Calculated properties

orthorhombic Lu2 Si1 Zn3 (space group Fmmm), lattice parameters set to Sc2Zn3Si values / PBEsol / density of states N(E) averaged over approximately EF ± 0.4 eV 0.466 states/eV per atom
HfTiS4 (space group C2/m) / LDA / cell volume per atom 18.8 Å3/atom
orthorhombic Bi1 Nb1 O4 (space group Cmc21), +2% uniaxial strain parallel to [100] / r2SCAN / calculated band gap 2.67 eV [experimental value: unstrained Bi1 Nb1 O4 (phase not stated): band gap 3.5 eV]
tetragonal Ag2 Ba1 Ge1 Si1 (space group I4mm) / HSE06 (remark: doubtful: it includes the strain energy of another functional's geometry) / heat of formation -0.28 eV per atom
rhombohedral Cd1 Mg4 Pd3 (space group R-3m), lattice parameters set to Mg4Pd3Zn values / optPBE-vdW / density of states N(E) averaged over approximately EF ± 0.2 eV 0.352 states/eV per atom
triclinic C10H2CuF12O4 (space group P-1), 4 GPa / rVV10 (remark: without LO-TO splitting) / highest phonon wavenumber at q = 0 (without LO–TO splitting) 3238 cm^-1
monoclinic C4H6O2 (space group P21/c), 6 GPa / rMS-RPBEl / harmonic average of the effective mass of holes over crystal directions 3.156 m_e
monoclinic Hg2 Mg1 S1 Te2 (space group Cm), 1.5 GPa / RS-DDH / calculated direct band gap 0.854 eV
SrPdAuAsSb (space group P4/nmm) / PBEsol / heat of formation -0.67 eV per atom
monoclinic C6H3F3 (space group C2/c), 2 GPa / r2SCAN+D3(BJ)-ATM / CBM effective mass 2.74 m_e
C5H5NS3 (space group P-1) / r2SCAN+D3(BJ) / CBM effective mass 1.08 m_e
trigonal Al2 Ga1 P3 (space group P3m1) / r2SCAN / elastic modulus C33 181.6 GPa / elastic modulus C44 47.92 GPa / Poisson's ratio (Hill) 0.250 / empirical-model Hv 8.152 GPa / longitudinal wave velocity of the polycrystalline aggregate 7.427 km/s / polycrystalline shear wave velocity 4.286 km/s
cubic Co4 Nb1 Ru1 (space group F-43m), ε_biax = +1.5% in the (111) plane / TM / calculated band gap 0.00 eV
Pb2Lu2O5 (space group P4/mmm) / SOGGA / CBM effective mass 0.22 m_e
Sr6ZnIn (space group Cmmm) / optB86b-vdW / density of states N(E) averaged over approximately EF ± 0.2 eV 0.881 states/eV per atom
rhombohedral Al4C3 / HSE06 / calculated band gap 2.18 eV [experimental value: band gap 3.0 eV (approximate value)]
SrCaIrGaO6 (space group Cm) / rMS-RPBEl / density of states N(E) averaged over approximately EF ± 0.2 eV 0.398 states/eV per atom / spin polarization P close to the Fermi level -77.95 % / largest atomic spin magnetic moment 1.069 μB
tetragonal Cu1 Rh8 (space group I4/mmm), sheared by +4.5% between the [001] and [100] axes / r2SCAN / density of states N(E) averaged over approximately EF ± 0.2 eV 1.638 states/eV per atom / E_strain 13.35 meV per atom / τ_shear 6.957 GPa
orthorhombic Ba1 Ca1 Mn1 O4 (space group Fmm2) / PBEsol (remark: doubtful: it relaxed to a cell whose proportions differ from the given one's by over 8%) / heat of formation -2.51 eV per atom
triclinic Cl3 I1 (space group P-1), 1 GPa / r2SCAN+rVV10 / harmonic average of the effective mass of holes over crystal directions 2.007 m_e
tetragonal Cu1 Sc1 Te2 (space group I-42d) / PBEsol / CBM effective mass 1.50 m_e
tetragonal Ca3 Fe2 I2 O5 (space group I4/mmm) / r2SCAN / heat of formation -2.25 eV per atom
zircon ScVO4, ε_biax = +1.5% in the (110) plane / PBEsol / calculated direct band gap 2.553 eV [experimental value: unstrained ScVO4 (I41/amd): optical gap 3.49 eV (77 K, lowest band of the luminescence excitation spectrum)]
trigonal Pb1 S3 Sn2 (space group P-3m1) / LDA (remark: doubtful: it includes the strain energy of another functional's geometry) / heat of formation -0.54 eV per atom